DFT results

formula	space group	case	method	remark	result	measured
tetragonal Ba₃In₂O₆	I4/mmm, No. 139	+2.4% uniaxial strain along [001], other dimensions held	GGA-PBE	-	energy relative to the unstrained cell 4.322 meV/atom; uniaxial stress, positive in tension 3.128 GPa	-
monoclinic ordered Ga₀.₅Al₁.₅O₃	Cm, No. 8	+2% biaxial strain in the (100) plane, other dimensions held	LDA	-	computed smallest direct gap 3.361 eV	Ga0.5Al1.5O3 (alloy, R-3c): band gap 7.88 eV (film, XPS energy-loss onset)
rhombohedral BiRuO₃	R3c, No. 161	+2.4% uniaxial strain along [0001]	r²SCAN	-	mean transverse strain -0.505 %	-
tetragonal Mn₅CoSb₉	P4/n, No. 85	-	GGA-PBE	-	lattice constant a 8.817 Å; lattice constant c 7.989 Å	-
tetragonal LiCdH₂	P4/mmm, No. 123	-	vdW-DF	without LO-TO splitting	highest zone-center phonon 1150 cm-1	-
tetragonal VNbC₂	P4/mmm, No. 123	-	GGA-PBE	-	elastic constant C13 120.9 GPa; elastic constant C33 643.3 GPa; elastic constant C44 175.5 GPa; Poisson's ratio (Hill average) 0.219; longitudinal speed of sound in a polycrystal 9.148 km/s; transverse speed of sound in a polycrystal 5.487 km/s	-
Na2MoO4	Cmcm	-	r²SCAN	-	electron effective mass 4.33 m_e	-
trigonal SnSi₄C₃Ge₂	P3m1, No. 156	-	r²SCAN	-	computed band gap 0.00 eV	-
ZrTiO4	I-4m2	+1% biaxial strain in the (001) plane	GGA-PBE	-	strain normal to the (001) plane -1.275 %	-
NaCl-type NaBr	-	-1.2% biaxial strain in the (001) plane	GGA-PBEsol	-	electron effective mass 0.31 m_e	-
α-GeS	-	-	GW (G0W0 from PBE)	-	computed smallest direct gap 1.503 eV	smallest direct gap 1.6 eV (single crystal, room-temperature absorption)
Ge3Si	C2/m	-2% biaxial strain in the (001) plane	GFN1-xTB (tight binding)	-	volume 23.1 Å³/atom	-
w-BAs	-	+1.2% biaxial strain in the (0001) plane	GFN1-xTB (tight binding)	-	computed smallest direct gap 2.490 eV	unstrained BAs (zinc blende, F-43m): smallest direct gap 4.12 eV (300 K, spectroscopic ellipsometry)
trigonal ordered Si₀.₅Ge₀.₅	P3m1, No. 156	-	GGA-PBEsol	-	formation energy 0.03 eV/atom	-
monoclinic PdCo₃GeSi₃	Pm, No. 6	-	SevenNet-l3i5 (machine-learned potential)	doubtful: it relaxed to a cell whose proportions differ from the given one's by over 8%	bulk modulus 153 GPa	-
tetragonal AgAlTe₂	I4̄2d, No. 122	+3% uniaxial strain along [100]	HSE06	-	computed band gap 2.06 eV	unstrained AgAlTe2 (chalcopyrite, I-42d): band gap 2.35 eV
monoclinic Pd₂FeNiO₄	C2/m, No. 12	-	PET-OMat-S (machine-learned potential)	-	lowest optical phonon at the zone centre (negative if imaginary) 94.70 cm⁻¹	-
cubic K₃InCl₆	Fm3̄m, No. 225	at 3 GPa	r²SCAN	-	lattice constant a 10.45 Å; density 2.590 g/cm³; mean distance to the nearest neighbour 2.739 Å; shortest distance from K to its first shell of neighbours 2.762 Å; longest distance from K to its first shell of neighbours 3.697 Å; change in volume -10.33 %	-
TiV3O8	Pmmm	-	r²SCAN	-	density of states within about 0.4 eV of the Fermi level 0.422 states/eV per atom; spin polarisation near the Fermi level 99.62 %; largest spin moment on one atom 0.932 μB	-
rhombohedral ordered Ba₀.₅Sr₀.₅FBr	R3̄m, No. 166	-	GGA-PBEsol	-	volume 28.0 Å³/atom	-
WMoSe4	Pmmn	-4.5% uniaxial strain along [001], other dimensions held	PBE+D3(BJ)	-	computed band gap 0.80 eV	Mo0.5W0.5Se2 (monolayer, P63/mmc): optical gap 1.65 eV (monolayer, 12 K, photoluminescence)
orthorhombic LuYIn₂O₆	Imm2, No. 44	-	GGA-PBEsol	-	lowest optical phonon at the zone centre (negative if imaginary) -128.8 cm⁻¹; mean electronic relative permittivity 4.645; long-wavelength refractive index (mean over directions) 2.155	-
rock-salt CdS	Fm3̄m, No. 225	-	LDA	-	bulk modulus 97 GPa	CdS (greenockite, P63mc): bulk modulus 62.7 GPa (single crystal, 298 K, adiabatic)
orthorhombic GeSb₂SeTe₃	Imm2, No. 44	-	GGA-PBE	-	volume 32.6 Å³/atom	-